Computed values

compound & space group & system & functional & remark & result & experimental value \\
\hline
chalcopyrite BeSiN2 & - & - & r2SCAN & - & modulus of rigidity (G) 188 GPa; modulus of elasticity 447 GPa & - \\
Ta3WN4 & P-6m2, #187 & spin-orbit: if heavy & the Boltzmann equation for a metal (r²SCAN, scaled by Ziman's formula, with PBEsol's spin-orbit correction) & - & phonon-limited electrical resistivity at 77 K from the Ziman formula 1.61 μΩ-cm & - \\
TbBO3 & R-3c & temperature: 300 & Boltzmann equation in PET-OMat, on a structure that the potential relaxed and DFT didn't & - & coherence fraction κC/κL at 300 K (MLIP, BTE) 5.90 %; fractional four-phonon scattering rate Γ4/Γ_tot of heat-carrying phonons at 300 K from the Boltzmann transport equation (BTE) using an ML interatomic potential 6.4 %; κ-weighted median phonon MFP (MLIP, BTE, 300 K) 14.7 nm; lattice thermal conductivity along the a axis at 300 K from the Boltzmann transport equation with a machine learning interatomic potential 4.78 W/mK; BTE-calculated LTC along the b axis at 300 K using a machine-learning force field (MLFF) 4.78 W/mK; κL,c(300 K) from MLIP + phonon BTE 5.24 W/mK & - \\
SrCuPF & P4/nmm & - & r2SCAN & - & calculated density 4.88 g/cc; energy relative to competing phases 35 meV/atom; energy of cohesion 4.47 eV/atom; Fermi-level density of states 0.33 per eV per atom & - \\
Ti2AlGe3 & Amm2, #38 & - & r2SCAN & - & theoretical band gap 0.00 eV & - \\
Na3CuH4 & I-42m, #121 & - & HSE06 & - & theoretical band gap 2.79 eV & - \\
Sc2O3 & R-3c, #167 & temperature: 900, bands: hse06, carriers: electrons, doping: 19 & AMSET without the carriers' screening of phonons (r²SCAN's bands fitted to HSE06's, with spin-orbit coupling) & - & electron mobility at 900 K (AMSET) 1 cm²/(V s); electron mobility μe at 900 K along the second-highest-mobility axis (AMSET) 1 cm²/(V s); ratio of POP to total scattering rate for electrons in the pristine crystal at T = 900 K 99 %; electron POP scattering rate at 900 K (undoped crystal) 810.1 per ps; electron mobility at n = 10¹⁹ cm⁻³ and 900 K (AMSET) 1 cm²/(V s); electrical conductivity σ calculated with AMSET for 10¹⁹ cm⁻³ electron doping at 900 K 1 S/cm & - \\
Mg3AlHfTi3N8 & R-3m & double counting: following, bands: r2scan, kelvin: 600, wavelength: 5000 & r²SCAN+DMFT at 600 K with no U on the anions & - & PM-phase bandgap Eg in the DMFT calculation of optical spectra 0.0 eV; DMFT reflectance at 5000 nm 93 %; optical absorption coefficient α at λ = 5000 nm (DMFT) 28.9 per μm; DMFT optical spectral weight below 0.5 eV relative to band theory 95 %; DMFT solar absorptance of a flat surface 71 %; visible light transmittance of a 10 nm metal film (DMFT) 78 % & - \\
NaAuGa2S4 & Cm & - & r²SCANh & - & theoretical band gap 3.31 eV & - \\
ZnSc12N13 & I4/m, #87 & (310) surface & r2SCAN & - & E_surf 1.48 J m⁻² & - \\
LaBiO3 & R-3, #148 & - & HSE06 & - & enthalpy of formation -2.29 eV/atom & - \\
NF3 & P213 & (110) surface & r²SCAN+rVV10 & - & E_surf 0.03 J m⁻² & - \\
SnTe3O8 & Ia-3, #206 & - & G0W0@r²SCAN (with r²SCAN's spin-orbit coupling added) & - & theoretical min. direct gap (G0W0, incl. SOC) 5.17 eV; theoretical Eg,dir − Eg (G0W0+SOC) 0.00 eV & - \\
CrWO4 & C2/m, #12 & temperature: 300 & r2SCAN & without scattering by spins & max. principal κL (300 K, BTE, r2SCAN) 49.87 W/mK; average LTC at 300 K excluding isotope scattering, from r2SCAN Boltzmann transport calculations 35.25 W/mK; lattice thermal conductivity κa at 300 K from r2SCAN BTE calculations 25.91 W/mK; b-axis lattice thermal conductivity at 300 K from the Boltzmann transport equation with r2SCAN 49.87 W/mK; κph ∥ c (300 K, BTE, r2SCAN) 28.69 W/mK & - \\
Bi4Sn3Te4 & R-3m, #166 & - & r²SCAN+rVV10 & - & calculated density 7.79 g/cc; energy relative to competing phases 28 meV/atom; energy of cohesion 2.95 eV/atom; Fermi-level density of states 0.54 per eV per atom & - \\
Ag2Sc3AsTe4 & R-3m & - & r²SCAN+rVV10 & - & V/N 24.7 Å3/atom & - \\
Sc8O7 & P-3m1, #164 & - & r2SCAN & - & enthalpy of formation -2.92 eV/atom & - \\
Te2SO7 & Pmn21, #31 & - & r²SCAN+D4 & - & static dielectric constant 14.8 & - \\
TiNiSb & P63mc & start: r²SCAN & G0W0@r²SCAN & - & G0W0 electron lifetime at 2 eV 1.8 fs; inelastic mean free path (IMFP) of 2 eV electrons from G₀W₀ 0.5 nm; G0W0 hole lifetime at 2 eV 7.2 fs; inelastic scattering length of holes at 2 eV in the G0W0 approximation 1.1 nm; inelastic mean free path (IMFP) of 5 eV electrons from G₀W₀ 0.6 nm & - \\
Rb2HgSiTe4 & C2, #5 & - & r²SCAN+rVV10 & - & magnetic moment per atom 0.00 Bohr magnetons per atom & - \\
KAcS2 & I41/amd, #141 & - & r²SCAN+rVV10 & - & magnetic moment per atom 0.00 Bohr magnetons per atom & - \\
Ba2AuAs & Fm-3m & temperature: 300 & HSE06 & - & component of the lattice thermal conductivity tensor along c at 300 K (DFT-HSE06, BTE) 0.92 W/mK & - \\
CuAl2GeSiAs5 & C2, #5 & wavelength: 193 & HSE06 with independent particles, at long wavelengths & - & independent-particle refractive index n(λ → ∞) from the HSE06 band structure 3.22; long-wavelength birefringence in the independent-particle approximation with HSE06 bands 0.006 & - \\
Mg4Ni6Ge2O12(AsO4) & Cm, #8 & - & r2SCAN & - & largest atomic magnetic moment 1.57 Bohr magnetons; saturation magnetization 0.12 T; min(E_non-FM) − EFM -104 meV per magnetic atom & - \\
RhTa5O14 & P2/c & - & r²SCAN+rVV10 & - & V/N 11.6 Å3/atom & - \\
AlIr2O6 & P42/mnm, #136 & spin-orbit: if heavy & the Boltzmann equation for a metal (on r²SCAN's electron-phonon coupling, with PBEsol's spin-orbit correction) & - & phonon-limited electrical resistivity at 300 K 48.73 μΩ-cm; phonon-limited resistivity at 300 K along the most conductive direction (r2SCAN, with any spin-orbit correction) 39.65 μΩ-cm; resistivity anisotropy ρ_max/ρ_min (r2SCAN, with any spin-orbit correction) 2.27; electron MFP at 300 K (r²SCAN, incl. SOC correction if any) 6.6 nm; τ_Drude (300 K, r2SCAN, SOC-corrected where applicable) 31.4 fs; r2SCAN resistivity of a square wire of width 8 nm at 300 K, including any spin-orbit correction 61.1 μΩ-cm & - \\
CuGaGeSiAs4 & I-4, #82 & - & HSE06 & - & magnetic moment per atom 0.00 Bohr magnetons per atom & - \\
LiAlSiS4 & Pc, #7 & - & r2SCAN & - & calculated density 2.13 g/cc; energy relative to competing phases 19 meV/atom; energy of cohesion 4.24 eV/atom & - \\
Dy2Ti2O7 & P21, #4 & - & HSE06 & 4f levels left out & theoretical band gap 4.72 eV & - \\
Y6Bi5Te7 & Pmm2, #25 & - & r²SCAN+rVV10 & - & V/N 29.4 Å3/atom & - \\
LiPdGa & P3m1 & spin-orbit: if heavy & r2SCAN & - & ρel-ph (T = 300 K, lowest-resistivity direction) 19.92 μΩ-cm; resistivity anisotropy ρ_max/ρ_min 1.39; phonon-limited resistivity at 77 K from the Ziman formula (r2SCAN, including any spin-orbit correction) 4.27 μΩ-cm; r2SCAN phonon-limited temperature coefficient of resistivity α at 300 K with any correction for spin-orbit coupling 0.355 % per K; τ_Drude (300 K, r2SCAN, SOC-corrected where applicable) 7.5 fs; unscreened free-carrier plasma energy (r2SCAN meta-GGA, any SOC correction included) 5.46 eV & - \\
sodalite-type Mg4P6N12S & - & - & r²SCAN, at 300 K with vibrations & - & phonon-corrected volume V at 300 K from the r2SCAN meta-GGA 12.47 Å3/atom & volume = 12.37 Å³/atom (diffraction) \\